DFT results

crystal; space group; system; functional; remark; result; measured
dimanganese antimonide (Mn2Sb); P4/nmm, No. 129; -; GGA-PBEsol; not the ground state; "density ρ 8.251 g cm⁻³; mean nearest-neighbor separation 2.622 Å; cell parameter a 3.866 Å; c-axis lattice parameter 6.240 Å; first-shell ⟨d⟩ at the Mn site 2.667 Å"; density = 7 g/cm³, a = 4.078, c = 6.557 Å (tetragonal Cu2Sb-type)
gallium monoarsenide (GaAs); R-3m, No. 166; -; GFN1-xTB (tight binding); -; atomic volume 25 Å3/atom; GaAs (F-43m): volume = 22.59 Å³/atom (diffraction)
ScNbB4; Pmmm, No. 47; -; GGA-PBE; -; "density ρ 5.300 g cm⁻³; mean nearest-neighbor separation 2.015 Å; cell parameter a 3.101 Å; unit cell dimension b 3.397 Å; c-axis lattice parameter 5.386 Å; average of the 12 shortest interatomic distances from the Nb site 2.467 Å"; -
HfNb5N6; C2/m, No. 12; -3.6% [100] uniaxial strain; r²SCAN; -; atomic volume 11 Å3/atom; -